Sr3SiO5 [#130] / an estimate of Ce³⁺'s light (PBEsol ΔSCF and a learned potential's force constants) / estimated ΔE_Stokes(Ce³⁺) 0.28 eV / estimated bandwidth of each component of the Ce³⁺ emission doublet at 300 K 217 meV
BaCaSiO4 [#143] / an estimate of Ce³⁺'s light (PBEsol ΔSCF and a learned potential's force constants) (remark: in a strongly distorted host) / estimated ΔE_Stokes(Ce³⁺) 0.24 eV / estimated bandwidth of each component of the Ce³⁺ emission doublet at 300 K 203 meV
SrHf7O15 (strontium hafnium oxide) [#2] / an estimate of Ce³⁺'s light (PBEsol ΔSCF and a learned potential's force constants) / estimated ΔE_Stokes(Ce³⁺) 0.21 eV / estimated bandwidth of each component of the Ce³⁺ emission doublet at 300 K 192 meV
Rb3Ca2TaO6 [C2/m] / an estimate of Ce³⁺'s light (PBEsol ΔSCF and a learned potential's force constants) / estimated ΔE_Stokes(Ce³⁺) 0.30 eV / estimated bandwidth of each component of the Ce³⁺ emission doublet at 300 K 230 meV
LiSrAlN2 (lithium strontium aluminum nitride) [#14] / an estimate of Ce³⁺'s light (r2SCAN+U ΔSCF and a learned potential's force constants) / estimated ΔE_Stokes(Ce³⁺) 0.30 eV / estimated bandwidth of each component of the Ce³⁺ emission doublet at 300 K 227 meV
LaBO3 [#15] / an estimate of Ce³⁺'s light (PBEsol ΔSCF and a learned potential's force constants) / estimated ΔE_Stokes(Ce³⁺) 0.13 eV / estimated bandwidth of each component of the Ce³⁺ emission doublet at 300 K 154 meV
GdHO [#216] / an estimate of Ce³⁺'s light (PBEsol ΔSCF and a learned potential's force constants) / estimated ΔE_Stokes(Ce³⁺) 0.24 eV / estimated bandwidth of each component of the Ce³⁺ emission doublet at 300 K 265 meV
ordered LiBaMgAlGe0.5Si0.5N4 [#81] / an estimate of Ce³⁺'s light (r2SCAN+U ΔSCF and a learned potential's force constants) / estimated ΔE_Stokes(Ce³⁺) 0.15 eV / estimated bandwidth of each component of the Ce³⁺ emission doublet at 300 K 166 meV